DFT results

At the GGA-PBEsol level, 4H-silicon carbide [P6$_3$mc, hexagonal] (-2% uniaxial strain along [0001]) shows an average volume per atom of 10.2 A^3/atom. Measurements on unstrained SiC (R3m) find a volume of 10.36 Å³/atom (diffraction). According to PBE+D3, germanium carbide [R-3m, rhombohedral] (at 1.5 GPa) has an average volume per atom of 15.5 A^3/atom. At the PET-MAD-S 1.6 (machine-learned potential) level, TaNb$_5$Sb$_6$ [Cm, monoclinic] shows an average volume per atom of 21.4 A^3/atom. According to MACE-MPA-0 (machine-learned potential), Fe$_3$PtPd$_4$Ni$_4$ [Pmm2, orthorhombic] has an average volume per atom of 13.3 A^3/atom. According to r²SCAN, Ge$_2$Sb$_2$STe$_4$ [Cm, monoclinic] has an average volume per atom of 31.0 A^3/atom. At the GGA-PBE level, LaZnSbO [P4/nmm, tetragonal] shows an average volume per atom of 21.7 A^3/atom. At the optB86b-vdW level, Ge$_2$SiC [P-6m2, hexagonal] shows an average volume per atom of 21.5 A^3/atom. According to GFN1-xTB (tight binding), SnSi$_2$Ge$_3$ [Imm2, orthorhombic] (+2.4% biaxial strain in the (001) plane) has an average volume per atom of 24.9 A^3/atom. At the GGA-PBEsol level, HfTi$_2$VO$_8$ [Pmmm, orthorhombic] (-2% uniaxial strain along [001]) shows an average volume per atom of 10.6 A^3/atom. According to DFT-LDA, Ga3As2Sb [I-4m2] has an average volume per atom of 24.0 A^3/atom. At the GGA-PBE level, ZrSi$_3$C$_4$ [Pm, monoclinic] (at 3 GPa) shows an average volume per atom of 12.9 A^3/atom. According to DFT-LDA, ordered GaSe$_{0.25}$S$_{0.75}$ [P3m1, trigonal] has an average volume per atom of 21.5 A^3/atom. According to GGA-PBEsol, ordered AlAs$_{0.75}$P$_{0.25}$ [P-43m, cubic] has an average volume per atom of 22.7 A^3/atom. At the SevenNet-0 (machine-learned potential) level, T-lanthanum cuprate [I4/mmm, tetragonal] (+1% biaxial strain in the (001) plane) shows an average volume per atom of 13.8 A^3/atom. Measurements on unstrained La2CuO4 (Cmce) find a volume of 13.58 Å³/atom (diffraction). At the MACE-MPA-0+D3(BJ) (machine-learned potential) level, Bi2Sb2STe5 [C2/m] shows an average volume per atom of 31.6 A^3/atom. According to GGA-PBEsol, KLaZr$_2$O$_6$ [I-42m, tetragonal] (-1.2% biaxial strain in the (001) plane) has an average volume per atom of 13.5 A^3/atom.